Calculated properties

With DFT (r2SCAN), we obtain for tetragonal magnesium rhodium nickel carbide MgRh2NiC (P4/mmm, tetragonal) a calculated band gap Eg of 0.00 eV.

Calculations on ZrGeO4 (Cmmm) (+0.75% biaxial strain in the (001) plane) with r2SCANh yield a calculated band gap Eg of 2.87 eV.

Calculations on LaPdAs (F-43m) with hybrid DFT (HSE06) yield a calculated band gap Eg of 0.94 eV.

Calculations on Sn6STe5 (C2/m) (on the lattice of Pb6STe5) with DFT (PBEsol) yield a calculated band gap Eg of 0.00 eV.

Calculations on hexagonal strontium copper silicide SrCu3Si2 (P6/mmm, hexagonal) with HISS yield a calculated band gap Eg of 0.00 eV.

With DFT (LDA), we obtain for tetragonal Cd1 Ge2 Mg1 P4 (I-4, tetragonal) a calculated band gap Eg of 1.33 eV.

With GLLB-SC, we obtain for monoclinic barium rhenium hydride Ba2ReH7 (Cm, monoclinic) (+1.6% equibiaxial strain in (001)) a calculated band gap Eg of 3.16 eV.

Calculations on Ni5SbTe2 (I4/mmm) (at 2 GPa) with r2SCAN+rVV10 yield a calculated band gap Eg of 0.00 eV.

With SCAN+rVV10, we obtain for tetragonal As1 F5 Tl2 (I4mm, tetragonal) a calculated band gap Eg of 3.97 eV.

With HSE06+D3(BJ), we obtain for ThOHBr (R-3m) a calculated band gap Eg of 4.58 eV.

Calculations on B2 nickel monoaluminide (Pm-3m, cubic) (+2% [110] uniaxial strain) with hybrid DFT (HSE06) yield a calculated band gap Eg of 0.00 eV. In experiments on unstrained NiAl (CsCl structure, Pm-3m), the band gap is 0 eV (metallic, no gap).

With hybrid DFT (HSE06), we obtain for hexagonal BaCuSn intermetallic (P-6m2, hexagonal) (in the BaAuSn lattice) a calculated band gap Eg of 0.00 eV.

With DD-r2SCANH, we obtain for trigonal S3 Se3 Sn2 Zr1 (P3m1, trigonal) a calculated band gap Eg of 1.45 eV.

Calculations on hexagonal-diamond germanium (P6_3/mmc, hexagonal) (+2.4% equibiaxial strain in (0001)) with WC yield a calculated band gap Eg of 0.00 eV.

With DFT (r2SCAN), we obtain for cubic calcium fluoride (-1.5% [110] uniaxial strain) a calculated band gap Eg of 8.05 eV. Experiment gives unstrained CaF2 (Fm-3m) a band gap of 12.1 eV.

With DFT (PBEsol), we obtain for tetragonal ordered ZnSe0.5S0.5 (P-4m2, tetragonal) (superlattice period 3 + 3) a calculated band gap Eg of 1.52 eV.

With hybrid DFT (HSE06), we obtain for monoclinic cesium lithium magnesium oxide CsLiMgO2 (C2/m, monoclinic) a calculated band gap Eg of 5.02 eV.

With DFT (PBEsol), we obtain for Hf5Cd (P4/mmm) (+1% uniaxial strain along [100]) a calculated band gap Eg of 0.00 eV.

Calculations on wurtzite AlN (P63mc) with DFT (LDA) yield a calculated band gap Eg of 4.41 eV. Measurements on AlN (P63mc) find a band gap of 6.2 eV (wurtzite, 300 K, direct).

With hybrid DFT (HSE06), we obtain for A15 V3Pt (Pm-3n, cubic) (+1.5% axial strain along [110] at fixed cross-section) a calculated band gap Eg of 0.00 eV. As measured, unstrained V3Pt (Pm-3n) has a band gap of 0 eV (a metal, no gap).

With hybrid DFT (HSE06), we obtain for cubic MgYRh4 intermetallic (F-43m, cubic) a calculated band gap Eg of 0.00 eV.

Calculations on monoclinic As3 Ga3 In1 N1 (Pm, monoclinic) with r2SCAN+rVV10 yield a calculated band gap Eg of 0.00 eV.

Calculations on cubic strontium zirconium oxide Sr6ZrO8 (Fm-3m, cubic) with DFT (r2SCAN) yield a calculated band gap Eg of 4.33 eV.

Calculations on monoclinic indium aluminum selenide InAlSe3 (C2/m, monoclinic) (at 3 gigapascals) with r2SCAN0 yield a calculated band gap Eg of 2.20 eV.

With HISS, we obtain for hexagonal indium carbide In2C (P6_3/mmc, hexagonal) (remark: doubtful) a calculated band gap Eg of 0.38 eV.

Calculations on triclinic silver zinc iodide AgZn2I5 (P1, triclinic) with hybrid DFT (HSE06) yield a calculated band gap Eg of 3.48 eV.

With DFT (PBEsol), we obtain for MgZn5Te6 (P3m1) (+0.8% biaxial strain in the (10-10) plane) a calculated band gap Eg of 1.17 eV.

With MS-B86bl, we obtain for Y6Al2C (Fm-3m) a calculated band gap Eg of 0.00 eV.

Calculations on SrPdAuSi2 (I-4m2) (+2.4% uniaxial strain along [110], other dimensions held) with hybrid DFT (HSE06) yield a calculated band gap Eg of 0.00 eV.

With LMBJ, we obtain for rhombohedral calcium magnesium telluride CaMgTe2 (R-3m, rhombohedral) a calculated band gap Eg of 2.30 eV.

With hybrid DFT (HSE06), we obtain for tetragonal Cl2 O1 Rb4 (I4/mmm, tetragonal) a calculated band gap Eg of 1.65 eV.

Calculations on hexagonal Al3 As2 P1 (P6_3mc, hexagonal) (-1% [1-100] uniaxial strain) with DFT (PBEsol) yield a calculated band gap Eg of 1.40 eV.